## CsO<sub>4</sub>I (space group I4<sub>1</sub>/amd)
HSE06 results
cell volume per atom: 23 Å^3/atom
measured: CsO4I (Pnma): volume = 21.20 Å³/atom (diffraction)

## TaRhCu<sub>4</sub> (space group F-43m), neutral hydrogen interstitial defect (H<sub>i</sub>), 24-atom cell
HSE06 results
electronic DOS in a window of about ±0.4 eV centered on the Fermi energy: 0.265 states/eV per atom

## r-boron nitride (space group R3m), neutral hydrogen interstitial defect (H<sub>i</sub>), 64-atom cell
HSE06 results
calculated largest eigenvalue gap in the neighborhood of the Fermi level: 4.086 eV
calculated E<sub>gap</sub> (HOMO-LUMO): 0.625 eV
cell spin magnetic moment: 1 Bohr magnetons
largest atomic spin magnetic moment: 0.047 Bohr magnetons
measured: undoped BN (3-layer polytype, R3m): optical gap = 5.95 eV (8 K, micro-photoluminescence)

## SrCaGaSi (space group Amm2), tungsten replacing calcium (W<sub>Ca</sub>), 1 in 7
rev-vdW-DF2 results
electronic DOS in a window of about ±0.4 eV centered on the Fermi energy: 0.556 states/eV per atom

## V<sub>5</sub>Cr<sub>3</sub> (space group P4/mmm), (110) face, 8.2 Å film
r2SCAN+rVV10 results
calculated band gap: 0.0 eV

## V<sub>3</sub>Zn<sub>2</sub>N (space group P4<sub>1</sub>32), (001) face, 9.7 Å film
r2SCAN results
specific surface energy: 2.9 J m-2

## Mg2Cd3SeTe4 (space group R3m), (11-20) surface, 6.8 Å film
HSE06 results
calculated band gap: 2.5 eV

## Ba2Y2SbAs (space group Cmcm)
MACE-MPA-0 (machine-learned potential) results
shear modulus (VRH average): 17.16 GPa
Hill Young's modulus E<sub>H</sub>: 42.58 GPa
highest Γ-point phonon frequency of the simulation cell: 138.4 cm⁻¹
mixing energy relative to BaYAs and BaYSb in the I4/mmm structure: 8.415 meV atom⁻¹
Poisson's ratio ν<sub>H</sub> in the Hill approximation: 0.241
longitudinal sound speed in the polycrystalline material: 3.096 km s⁻¹

## Sr<sub>2</sub>Au<sub>2</sub>Al (space group C2/m), neutral aluminum on the gold site (Al<sub>Au</sub>) (9-fold site), 30-atom cell, from the pure elements
r2SCAN results
energy of formation: 1.2 eV

## GaAl<sub>5</sub>P<sub>6</sub> (space group R3), mercury replacing aluminum (Hg<sub>Al</sub>) (site 2 of 3), 1 in 20
HSE06 results
remark: doubtful: the cell isn't fully relaxed
calculated largest eigenvalue gap in the neighborhood of the Fermi level: 2.307 eV
calculated E<sub>gap</sub> (HOMO-LUMO): 0.000 eV

## NbPt2Pd6 (space group C2/m), (100) surface, 11.1 Å film
HSE12s results
electronic DOS in a window of about ±0.2 eV centered on the Fermi energy: 0.541 states/eV per atom

## MoFePtNi (space group I-4m2), (100) face, 3.6 Å film
EAM (force field) results
specific surface energy: 2.3 J m-2